Simulation summary

| compound | space group | system | functional | remark | result | experiment |
|---|---|---|---|---|---|---|
| cubic perovskite CsCaCl3 | Pm-3m | - | SevenNet-0 (machine-learned potential) | - | cell volume per atom 32.7 Å³/atom | - |
| Ga₅N₄As | Imm2 | - | HSE06 | - | cell volume per atom 13.2 Å³/atom | - |
| La₂CdCu | P4/mmm | - | r2SCAN+SOC | - | cell volume per atom 27.1 Å³/atom | - |
| Ta₄Ru₃ | P6/mmm | - | PBEsol | without LO-TO splitting | highest optical phonon frequency at Γ 290 cm⁻¹ | - |
| MgYCu₄ | F4̄3m | - | HSE06 | - | ΔE_f -0.23 eV per atom | - |
| Ba₂ZnO₃ | Immm | - | r2SCAN+rVV10 | - | ΔE_f -2.40 eV per atom | - |
| In₄NP₃ | R3m | +3% biaxial strain in the (0001) plane, other dimensions held | PBEsol | - | lowest zone-center optical phonon frequency (negative if imaginary) 42.64 cm⁻¹ | - |
| IrCo₂Si₃ | P4/mmm | - | PBEsol | doubtful | unit-cell parameter c 8.630 Å | - |
| ZnTa₂O₆ | Imm2 | - | r2SCAN | - | lowest zone-center optical phonon frequency (negative if imaginary) 82.33 cm⁻¹; mean phonon thermal conductivity κ_ph at a temperature of 300 K 5.039 W m⁻¹ K⁻¹; directionally averaged lattice thermal conductivity at 300 K without isotope scattering 5.050 W m⁻¹ K⁻¹ | - |
| HfMoWO₈ | P3m1 | - | r2SCAN+D3(BJ) | doubtful | hole conductivity effective mass (directional harmonic mean) 3.465 m_0 | - |
| Mg3Zr2TiN6 | C2/m | - | BLYP | - | theoretical band gap 0.85 eV | - |
| CuTaN₂ | R3̄m | - | rSCAN | - | cell volume per atom 10.7 Å³/atom | volume = 12.38 Å³/atom (293 K, diffraction) |
| Rb₂PbCl₆ | P3̄m1 | on the lattice of Cs2PbCl6 | HISS+SOC | - | lowest zone-center optical phonon frequency (negative if imaginary) -25.40 cm⁻¹ | - |
| YSi₂TaO₈ | I4̄m2 | - | r2SCAN | - | theoretical minimum direct band gap 4.041 eV | - |
| KAgZnSeS | P-1 | - | SOGGA | - | cell volume per atom 24.4 Å³/atom | - |
| La3BiAs2 | Immm | - | rev-vdW-DF2 | - | density of states within about 0.2 eV of the Fermi energy 0.155 states/eV per atom | - |